First-principles data

## ZrGa2MgN4 (Pc)
r2SCAN meta-GGA results
volume: 13 Å³/atom

## InLuCaSrTe4 (P2/m)
r2SCAN meta-GGA results
volume: 34 Å³/atom

## KBC5 (Pmm2)
HSE06 hybrid DFT results
volume: 13 Å³/atom

## GaCu (R3)
r2SCAN meta-GGA results
volume: 14 Å³/atom

## LaInB2O6 (R-3)
r2SCAN meta-GGA results
volume: 12 Å³/atom

## AuNa2As (Cmcm)
r2SCAN+rVV10 results
volume: 22 Å³/atom

## SnIn2MgN4 (Pmn21)
r2SCAN meta-GGA results
volume: 15 Å³/atom

## AlInZn4MgO8 (P2/m)
r2SCAN meta-GGA results
volume: 12 Å³/atom

## As2Te3 (P21/c)
r2SCAN+rVV10 results
volume: 32 Å³/atom
lab value: As2Te3 (C2/m): volume = 28.47 Å³/atom (diffraction)

## Pt3TeSe3 (R3m)
vdW-DF3-opt2 results
volume: 21 Å³/atom

## TlCuZrTe3 (Cmcm)
r2SCAN meta-GGA results
volume: 29 Å³/atom

## V2Ca2O7 (P-1)
r2SCAN+U results
volume: 15 Å³/atom

## Mn4KAs3 (P4/mmm)
r2SCAN meta-GGA results
volume: 22 Å³/atom

## VLiO3 (R3c)
r2SCAN+rVV10 results
volume: 9 Å³/atom

## Co4Fe3 (R-3)
r2SCAN meta-GGA results
volume: 11 Å³/atom

## HfScN2 (P4/mmm)
r2SCAN meta-GGA results
volume: 11 Å³/atom

## HfCeO4 (C2/c)
r2SCAN meta-GGA results
volume: 13 Å³/atom

## ZrScN2 (P63/mmc)
DFT (PBEsol) results
volume: 11 Å³/atom

## MgSiAs2 (Pna21)
r2SCAN meta-GGA results
volume: 24 Å³/atom

## Ru2Ta (Pnma)
r2SCAN meta-GGA results
volume: 15 Å³/atom

## HgPd5S (P4/mmm)
r2SCAN meta-GGA results
volume: 16 Å³/atom

## alpha-GeTe (R3m)
r2SCAN meta-GGA results
volume: 28 Å³/atom
lab value: GeTe (Fm-3m): volume = 26.81 Å³/atom (diffraction)

## CdMg2As2 (P-3m1)
r2SCAN+rVV10 results
volume: 22 Å³/atom

## SbAsTe3 (Pnma)
r2SCAN+rVV10 results
volume: 32 Å³/atom